{"compound": "zinc-blende CdS", "space_group": "F-43m", "system": "+2% biaxial strain in the (111) plane", "method": "DFT-PBEsol", "volume [Å³/atom]": 25.4, "measured": "unstrained CdS (F-43m): volume = 24.81 Å³/atom (diffraction)"}